Computed values

trigonal LaSc2NO2 (space group P-3m1) by MACE-MPA-0 (machine-learned potential) -> bulk modulus 169 GPa
trigonal In2Al4P5Bi (space group P3m1) by DFT-PBEsol -> bulk modulus 69 GPa
tetragonal YTi5Al4 (space group P4/mmm) by DFT-PBEsol (remark: without LO-TO splitting) -> ω_max(Γ) 313 1/cm
orthorhombic YNiAg (space group Cmcm), in the YPtAg lattice by r2SCAN+rVV10 -> DOS near E_F (about ±0.2 eV) 0.648 states/eV per atom
Mo by PET-OMAD-S (machine-learned potential) -> average volume per atom 15.3 Å3/atom; vs experimental value: volume = 15.59 Å³/atom (diffraction)
tetragonal LaRu2Al2B (space group P4/mmm) by optB88-vdW -> average volume per atom 17.1 Å3/atom; vs experimental value: volume = 16.73 Å³/atom (295 K, diffraction)
monoclinic Mo4Si3Ge (space group C2/m) by PBEsol+DMFT -> calculated band gap E_g 0.00 eV
hexagonal Y2TeSeH2 (space group P-6m2) by DFT-PBEsol (remark: without LO-TO splitting) -> ω_max(Γ) 1044 1/cm
trigonal MgPd3Ag2 (space group P-3m1) by PET-OMat-S (machine-learned potential) (remark: without LO-TO splitting) -> ω_max(Γ) 238 1/cm
tetragonal Nb6IrPd (space group I4/mmm) by rVV10 -> average volume per atom 17.7 Å3/atom
cubic InTaF6 (space group Fm-3m) by LDA (VWN) -> calculated band gap E_g 3.98 eV
Rb2CdI3Cl (space group Immm) by r2SCAN+D3(BJ) -> calculated band gap E_g 2.35 eV
LaCuRhGe2 (space group I-4m2) by DFT-PBEsol -> min. optical phonon freq. at Γ (imag. as negative) 53.05 1/cm
tetragonal In4SbPBi2 (space group I-4) by DFT-r2SCAN -> lattice parameter a 6.496 Å, c lattice constant 12.91 Å, ρ 6.278 g cm⁻³, average nearest-neighbor distance ⟨d_NN⟩ 2.704 Å
D019 Mn3Ge, under uniaxial strain of -0.75% in the [0001] direction by OFR2 -> magnetic moment per atom 2.37 μB per atom; vs experimental value: unstrained Mn3Ge (D0_22, I4/mmm): saturation moment per atom = 0.23 μB (298 K, composition Mn3.4Ge)
orthorhombic Ga3BP4 (space group Pmm2) by DFT-HSE06 -> enthalpy of formation -0.38 eV per atom
L10 PtMn, +2.25% (110) biaxial strain, out-of-plane dimension fixed by SCAN -> DOS near E_F (about ±0.4 eV) 0.350 states/eV per atom, max. atomic spin moment m_s 4.093 μ_B; vs experimental value: unstrained PtMn (P4/mmm): ordered moment = 4.3 μB (for Mn, neutron diffraction)
BaAu3B2 (space group P6/mmm) by PET-MAD-S 1.6 (machine-learned potential) -> average volume per atom 16.9 Å3/atom
MoSTe (space group R3m) by GW (G₀W₀@r2SCAN) -> calculated E_g^dir 1.828 eV
hexagonal TlGaSSe (space group P6_3mc), +2.4% isotropic strain within the (0001) plane by r2SCAN+D3(BJ) -> average volume per atom 26.5 Å3/atom
tetragonal Ga2BAs3 (space group I-4m2), +1.5% isotropic strain within the (001) plane by DFT-r2SCAN -> calculated band gap E_g 0.80 eV
orthorhombic TiVMoCo (space group Imm2) by DFT-PBEsol -> average volume per atom 13.2 Å3/atom
trigonal InScAl6N8 (space group P3m1) by DFT-HSE06 -> calculated E_g^dir 2.626 eV
tetragonal FePt2Ni (space group P4/mmm) by WC -> calculated band gap E_g 0.00 eV